DFT results

orthorhombic Mg4Co6O13 (space group Fmm2)
functional: PBE+U
net magnetization: 0.00 μ_B/atom

wurtzite SiC, initially wurtzite
functional: PBE+D3
volume: 10.4 Å^3/atom
expt.: volume = 10.34 Å³/atom (diffraction)

orthorhombic LiNi5F12 (space group Cmmm)
functional: PBE+U
maximum local spin moment: 1.830 μB

rhombohedral ordered Mg0.2Zn0.8O (space group R3m), (0001)-plane biaxial strain: +1%
functional: PBEsol0
theoretical band gap: 3.29 eV
expt.: Mg0.2Zn0.8O (alloy, wurtzite, P63mc): optical gap = 3.75 eV (film, 300 K, nominal composition, Mg fraction 0.1725 by EDX, Tauc plot of absorption)

BaCaZr2O6 (space group P4/mmm), at 4 GPa
functional: PBE
volume: 14.2 Å^3/atom

tetragonal BaNiS2 (space group P4/nmm)
functional: PET-OMat-S (machine-learned potential)
volume: 22.0 Å^3/atom
expt.: volume = 21.82 Å³/atom (diffraction)

tetragonal Ba2FeNbO6 (space group P4/mmm)
functional: PBEsol
net magnetization: 0.42 μ_B/atom

trigonal CsAg3O2 (space group P-3m1), (0001)-plane biaxial strain: -1.6%
functional: PBE
cell parameter a: 5.708 Å
lattice parameter c: 5.790 Å
calculated density: 4.965 g/cc
average nearest-neighbor distance ⟨d_NN⟩: 2.355 Å
minimum first-shell coordination distance d_min of Cs: 3.665 Å
maximum first-shell bond length around cesium: 4.065 Å

tetragonal LiZn3 (space group I4/mmm), same cell size and shape as LiCu3
functional: PBE
average nearest-neighbor distance ⟨d_NN⟩: 2.580 Å
mean Zn-site bond distance (CN = 12): 2.586 Å

monoclinic Fe3NiSb3As5 (space group Pm)
functional: PBE
remark: doubtful: the average over energy may be far from the value at the Fermi level itself, and can even change the other way
electronic density of states near the Fermi level (within about 0.4 eV): 0.444 states/eV per atom

SnSi7 (space group P-43m)
functional: PBE
bulk elastic modulus: 78 GPa

trigonal SnTaS2Se2 (space group P3m1)
functional: PBE+D3(BJ)
formation energy: -0.54 eV per atom